First-principles data

Task: estimate the PBE+U result for monoclinic ScFe₇O₁₂ (Cm).
Answer: largest local magnetic moment (spin contribution) 4.260 μ_B

Task: estimate the PBE+U result for monoclinic Na₃Co₃TeO₈ (C2/m).
Answer: largest local magnetic moment (spin contribution) 3.020 μ_B

Task: estimate the LAK result for tetragonal HfVO₄ (P4̄m2).
Answer: largest local magnetic moment (spin contribution) 1.101 μ_B

Measurements on unstrained FeF3 (pyrochlore, Fd-3m) find an ordered moment of 3.32 μB (for Fe, neutron diffraction).
Q: What does GGA-PBEsol give for FeF3 (Pm-3m) (+1.6% biaxial strain in the (001) plane)?
A: The largest local magnetic moment (spin contribution) is 3.914 μ_B, the E_strain is 5.181 meV per atom and the average in-plane stress (σxx + σyy)/2 (tensile > 0) is 3.670 GPa.

Task: estimate the HSEsol result for monoclinic KNaCr₂Se₄ (C2/m) (spin-polarized, FM).
Answer: largest local magnetic moment (spin contribution) 3.164 μ_B

When CrMn2SbO6 (P21/c) is measured, the ordered moment is 4.8 μB (for Mn, 2 K, neutron powder diffraction).
Task: estimate the r²SCAN result for monoclinic CrMn₂SbO₆ (P2₁/c).
Answer: largest local magnetic moment (spin contribution) 4.530 μ_B

Task: estimate the PBE+D3(BJ) result for monoclinic Ti₂Cl₃I₃ (Pm) (ε_[010] = +2.25%, uniaxial).
Answer: largest local magnetic moment (spin contribution) 0.000 μ_B, E_strain 2.197 meV per atom, σ (uniaxial, tension positive) 1.209 GPa and density of states within about 0.2 eV of the Fermi energy 0.427 states/eV per atom

Task: estimate the HSEsol result for VSnPtSe6 (P3m1).
Answer: largest local magnetic moment (spin contribution) 1.889 μ_B